Task: estimate the DFT-r2SCAN result for Ba2Pd3 in Immm, No. 71 (on the lattice of Sr2Pd3).
Answer: density of states within about 0.2 eV of the Fermi level 0.232 states/eV per atom

Task: estimate the SevenNet-l3i5 (machine-learned potential) result for SnZnSeTe in Pm, No. 6.
Answer: volume 30.4 Å³ per atom

Task: estimate the DFT-HSE06 result for ReRuRhGe in F-43m (remark: without LO-TO splitting).
Answer: highest zone-center phonon frequency 156 cm⁻¹

Task: estimate the DFT (LDA) result for LiAgS in F-43m (remark: doubtful: the gap is so narrow that the bands may be inverted).
Answer: hole mass (harmonic mean over directions) 0.126 m_e

Task: estimate the DFT-r2SCAN result for Cd3MgS2Te2 in R3m, No. 160.
Answer: formation energy -0.79 eV per atom

Q: What does DFT-PBEsol give for 3R-AgInO2 (-1.2% uniaxial strain along [1-100])?
A: The volume is 14.6 Å³ per atom.
Experiment gives unstrained AgInO2 (R-3m) a volume of 14.63 Å³/atom (diffraction).

Q: What does HISS give for Ti4Si2CN in P-3m1?
A: The theoretical band gap is 0.00 eV.

Q: What does PBE0-1/3+SOC give for BiTeF in P63mc, No. 186 (+2% biaxial strain in the (0001) plane)?
A: The theoretical band gap is 1.97 eV.

Q: What does LAK give for 3R-TaS2 in R3m (-3% uniaxial strain along [0001], other dimensions held)?
A: The theoretical band gap is 0.00 eV.

Q: What does DFT-r2SCAN give for Ni2CuIn in P4/mmm, No. 123?
A: The lowest optical phonon at the zone centre (negative if imaginary) is 124.6 cm⁻¹.

Task: estimate the r2SCAN+D3(BJ)-ATM result for Mo6RhAg in Pm-3, No. 200.
Answer: volume 15.4 Å³ per atom

Task: estimate the Stillinger-Weber (force field) result for Cd2HgS2Te in P3m1, No. 156.
Answer: volume 27.6 Å³ per atom

Task: estimate the DFT-HSE06 result for LiBa2NS in P4/mmm, No. 123 (remark: doubtful).
Answer: theoretical smallest direct gap 0.791 eV

Task: estimate the DFT-HSE06 result for Cs4RbAgO2Te in P4/mmm, No. 123.
Answer: theoretical band gap 2.21 eV

Task: estimate the SCAN+rVV10 result for Ca2Ga2O5 in Fmmm (remark: doubtful).
Answer: hole mass (harmonic mean over directions) 1.466 m_e

Task: estimate the DD-r2SCANH result for RaMgPH in P3m1, No. 156.
Answer: theoretical band gap 3.12 eV